{"formula": "Rb2NiSb2", "case": "(100) film, about 7 Å thick (on the ordered crystal's own axes), with P for the outermost Sb", "xc": "HSE06", "theoretical smallest direct gap [eV]": 1.735}
{"formula": "Ca6VS7O", "sg": "I4mm", "xc": "HSE06", "directionally averaged hole effective mass (harmonic mean) [mₑ]": 0.782, "maximum local spin moment [μ_B]": 0.819}
{"formula": "Ni15AgB8", "sg": "Imm2", "xc": "AM05", "density of states within about 0.4 eV of the Fermi energy [states/eV per atom]": 0.616}
{"formula": "W2MoVO8(1 0 0) slab", "sg": "Cmm2", "case": "10.2 Å thick", "xc": "r²SCAN", "remark": "doubtful", "EA [eV]": 4.5}
{"formula": "hcp Ni(10-11) slab", "sg": "P63/mmc", "case": "9.4 Å thick", "xc": "vdW-DF2", "density of states within about 0.2 eV of the Fermi energy [states/eV per atom]": 2.178, "electron spin polarization in an energy window around EF [%]": -85.67, "maximum local spin moment [μ_B]": 0.722}
{"formula": "Ba3Rh(1 1 0) slab", "sg": "Cmcm", "case": "12.2 Å thick", "xc": "r²SCAN", "theoretical E_gap [eV]": 0.0}
{"formula": "Ga2AlN3", "sg": "P3m1", "case": "nitrogen-site carbon (C_N) (site 2 of 6), with 16.7% carbon", "experimental value": "Ga2AlN3 (alloy, P63mc): band gap = 4.09 eV (film, photoluminescence peak)", "xc": "MS2", "remark": "doubtful", "theoretical widest band gap in the vicinity of the Fermi level [eV]": 0.566}
{"formula": "TaIr7", "sg": "Fm-3m", "case": "neutral missing iridium atom (v_Ir) (next to 10 Ir and 2 Ta), 32-site supercell", "xc": "HSE06", "density of states within about 0.4 eV of the Fermi energy [states/eV per atom]": 0.586}
{"formula": "Hf7C3", "sg": "R-3m", "xc": "r²SCAN", "unit cell dimension a [Å]": 3.253, "lattice parameter c [Å]": 55.02}
{"formula": "MgFeRhPt", "sg": "F-43m", "xc": "HSE06", "density of states within about 0.2 eV of the Fermi energy [states/eV per atom]": 0.320, "electron spin polarization in an energy window around EF [%]": -9.36, "maximum local spin moment [μ_B]": 3.784}
{"formula": "Sr2Zn4InAl3", "sg": "P-4m2", "case": "neutral Zn vacancy (site 2 of 3), 30-atom cell", "xc": "rev-vdW-DF2", "density of states within about 0.4 eV of the Fermi energy [states/eV per atom]": 0.413}
{"formula": "GaAl7P7As", "sg": "Cm", "case": "Ge substituting for Al (site 1 of 7), 1 in 14", "xc": "HSE06", "theoretical widest band gap in the vicinity of the Fermi level [eV]": 1.572, "theoretical E_LUMO − E_HOMO [eV]": 0.000}
{"formula": "Sc2Ir6B(1 1 1) slab", "sg": "Fm-3m", "case": "13.8 Å thick", "xc": "HSE06", "theoretical E_gap [eV]": 0.0}
{"formula": "IrCo5Ni", "sg": "I4mm", "case": "In substituting for Ir, 1 in 5", "xc": "GGA-PBEsol", "remark": "doubtful", "net μ_spin per cell [μ_B]": 43.31}
{"formula": "CrRu5Al4(1 1 0) slab", "sg": "P4/mmm", "case": "4.2 Å thick", "xc": "r²SCAN", "remark": "doubtful", "average distance from each atom to its closest neighbor [Å]": 2.526, "height difference between the highest and lowest nuclei in the film [Å]": 2.391, "minimum interatomic distance [Å]": 2.515}
{"formula": "SiGe(0 1 0) slab", "sg": "Cm", "case": "H-terminated 7.9 Å slab", "xc": "WC", "ionization energy [eV]": 4.4}
{"formula": "Fe5Si", "sg": "P-3m1", "xc": "r²SCAN", "density of states within about 0.4 eV of the Fermi energy [states/eV per atom]": 0.650, "electron spin polarization in an energy window around EF [%]": -34.32, "maximum local spin moment [μ_B]": 2.547}
{"formula": "LaTi2AlO6", "sg": "Pmc21", "case": "neutral missing oxygen atom (v_O) (site 3 of 4), 40-atom cell, chemical potentials of the pure elements", "xc": "BEEF-vdW", "remark": "doubtful: it includes the strain energy of another functional's geometry", "formation energy [eV]": 6.0}
{"formula": "Mg2Al2S2Se3", "sg": "P-3m1", "case": "sheet, 2-layer", "xc": "HSE06+D3", "EA [eV]": 2.9}
{"formula": "CaPd2Sb", "sg": "Pnma", "case": "calcium-site barium (Ba_Ca), substituted fraction x = 1/8", "xc": "r²SCAN", "density of states within about 0.4 eV of the Fermi energy [states/eV per atom]": 0.305}
{"formula": "PdAgTl2Cl6", "sg": "Fm-3m", "case": "thallium-site lead (Pb_Tl), substituted fraction x = 1/8", "xc": "GGA-PBEsol", "density of states within about 0.4 eV of the Fermi energy [states/eV per atom]": 0.242}
{"formula": "SrPt2In2", "sg": "P21/m", "case": "strontium-site lanthanum (La_Sr), with 25% lanthanum", "xc": "r2SCAN+D3(BJ)-ATM", "density of states within about 0.4 eV of the Fermi energy [states/eV per atom]": 0.460}
{"formula": "Pt2PdSi4", "sg": "R-3m", "xc": "r²SCAN", "unit cell dimension a [Å]": 3.854, "lattice parameter c [Å]": 25.98}
{"formula": "cubic perovskite BaSnO3", "case": "neutral copper interstitial (Cu_i), 40-atom cell, chemical potentials of the pure elements", "xc": "r²SCAN", "remark": "doubtful", "formation energy [eV]": 4.8}